NaFeF4 (P21212); r2SCAN+U; formation enthalpy -2.76 eV per atom
Sr5Sb3 (P63/mcm, hexagonal); PBE; crystallographic density D_x 4.49 g/cc; formation energy with respect to competing phases -41 meV per atom; atomization energy per atom 3.03 eV per atom; DOS at the Fermi level 0.13 per eV per atom
Cs2PdI6 (Fm-3m), gap: HSE06, wavelength: 589, thickness: 500; r2SCAN; theoretical Kane energy at the minimum direct band gap 0.00 eV
CdSc2O4 (Fd-3m, cubic); PBE; mean atomic volume 13.3 Å^3/atom
WB2PSe3 (P-3m1, trigonal); r2SCAN+rVV10; theoretical direct band gap 1.53 eV
Ca2Sc2CAs2 (I4/mmm, tetragonal); r2SCAN+rVV10; crystallographic density D_x 3.79 g/cc; atomization energy per atom 5.07 eV per atom; DOS at the Fermi level 0.02 per eV per atom
NaMnO2 (Pmmn); r2SCAN+U; theoretical E_g of the Na-free host 1.18 eV
BaCuScS3 (Cmcm, orthorhombic); PBE; mean atomic volume 21.6 Å^3/atom
AgReO4 (I41/amd, tetragonal); r2SCAN; formation enthalpy -1.37 eV per atom [expt.: AgReO4 (I41/a): formation enthalpy -736.4 kJ/mol]
SrB4O7 (P1, triclinic); PBE; net magnetic moment μ 0.00 μB per atom
ferroelectric NaNO2; PBE; net magnetic moment μ 0.00 μB per atom
MnSiF6 (R-3); HSE06; mean atomic volume 12.9 Å^3/atom